First-principles data

Crystal & Space group & System & Theory & Remark & Result & experiment \\
\hline
InSbO3 & R3m & - & DD-PBE0 & - & computed Eg^dir 5.668 eV & - \\
CdI2-type hafnium(IV) sulfide & - & - & r2SCAN+D3(BJ) & - & computed Eg^dir 2.221 eV & - \\
SrGa2Se2Te2 & Cccm & on the lattice of BaGa2Se2Te2 & DFT-HSE06 & - & computed Eg^dir 1.961 eV & - \\
tetragonal AgMg₂GaO₄ & I4̄2m, no. 121 & - & SOGGA & - & computed Eg^dir 1.236 eV & - \\
rhombohedral Al₇As₂Sb₅ & R3m, no. 160 & -1% [112̄0] uniaxial strain & rVV10 & - & computed Eg^dir 0.267 eV & - \\
Ag2TaAsO6 & P-1 & - & DFT-r2SCAN & - & computed Eg^dir 2.273 eV & - \\
monoclinic HfZrSe₂Te₂ & Cm, no. 8 & +3% equibiaxial strain in (100) & optB88-vdW & - & computed Eg^dir 0.181 eV & - \\
SnGeSi6 & Pm & +0.75% shear strain between [100] and [001] & DFT-HSE06 & - & computed Eg^dir 0.657 eV & - \\
tetragonal Li₂PbGeS₄ & I4̄2m, no. 121 & +1.2% [001] uniaxial strain & PBEsol+SOC & - & computed Eg^dir 1.543 eV & - \\
monoclinic InAl₂PAs₂ & Cm, no. 8 & - & revTPSS & - & computed Eg^dir 1.337 eV & - \\
rhombohedral MgSc₂HfO₆ & R3, no. 146 & - & MN15 & - & computed Eg^dir 8.191 eV & - \\
BeCN2 & I-4m2 & +2% uniaxial strain along [001], other dimensions held & MN15-L & - & computed Eg^dir 4.477 eV & - \\
trigonal Ga₂Al₂P₃Sb & P3m1, no. 156 & - & PBE0 & - & computed Eg^dir 1.135 eV & - \\
MgP2O6 & P-31m & on the lattice of MgAs2O6 & DFT (LDA) & - & computed Eg^dir 3.483 eV & - \\
monoclinic Ba₂Y₂Ag₂SeS₅ & Cm, no. 8 & at the lattice parameters of Ba₂La₂Ag₂SeS₅ & DD-RSH-CAM & - & computed Eg^dir 2.751 eV & - \\
CsAgSnCl6 & P312 & +4.5% shear strain between [11-20] and [1-100] & r2SCAN0 & - & computed Eg^dir 4.348 eV & - \\
rhombohedral CdHfN₂ & R3̄m, no. 166 & +1.6% equibiaxial strain in (0001) & DFT-HSE06 & - & computed Eg^dir 3.282 eV; strain energy per atom 9.062 meV/atom; mean in-plane stress (negative in compression) 7.205 GPa & - \\
trigonal InAlSb₂ & P3m1, no. 156 & +1.5% equibiaxial strain in (112̄0) & HSE12s & - & computed Eg^dir 0.788 eV & - \\
rhombohedral Na₂MgSnBr₆ & R3, no. 146 & - & rev-vdW-DF2 & - & computed Eg^dir 3.168 eV & - \\
monoclinic trititanium tetranitride & C2/m, no. 12 & - & MS2 & - & computed Eg^dir 0.665 eV & - \\
orthorhombic GeSi₄ & Imm2, no. 44 & - & PBE0 & - & computed Eg^dir 2.020 eV & - \\
tetragonal MgZnO₂ & P4/nmm, no. 129 & 8 GPa & GLLB-SC & - & computed Eg^dir 5.144 eV & MgZnO2 (alloy, P63mc): band gap 4.5 eV (film) \\
trigonal BaMg₅P₄ & P3̄m1, no. 164 & - & DD-PBE0 & - & computed Eg^dir 2.241 eV & - \\
monoclinic SrIn₂I₄ & C2/m, no. 12 & -0.8% equibiaxial strain in (010) & DFT-HSE06 & - & computed Eg^dir 2.983 eV & - \\
monoclinic LiSeSbS & Pm, no. 6 & shear strain of +1.5% between the [001] and [010] directions & DFT-HSE06 & doubtful: the k-points may have missed a band edge, or a crossing of bands & computed Eg^dir 0.230 eV & - \\
rhombohedral CsLi₂AsBr₆ & R3̄, no. 148 & - & GAM & - & computed Eg^dir 3.211 eV & - \\
tetragonal magnesium boronitride & P4/mmm, no. 123 & (001) plane strained biaxially by +3%, remaining dimensions unchanged & DFT-HSE06 & - & computed Eg^dir 1.311 eV & - \\
monoclinic Sr₂YSbO₆ & C2/m, no. 12 & - & evGW0@r2SCAN & - & computed Eg^dir 6.556 eV & - \\
trigonal Ba₃Bi₂ & P3̄m1, no. 164 & - & HSE12s & - & computed Eg^dir 0.792 eV & - \\
CaGeTe2 & R-3m & at 2 GPa & r2SCAN0 & - & computed Eg^dir 2.747 eV & - \\
TiSi3C4 & P3m1 & +2.4% uniaxial strain along [0001] & MS-B86bl & - & computed Eg^dir 1.431 eV & - \\
CdB2GeO6 & R-3 & - & DFT-r2SCAN & - & computed Eg^dir 4.591 eV & - \\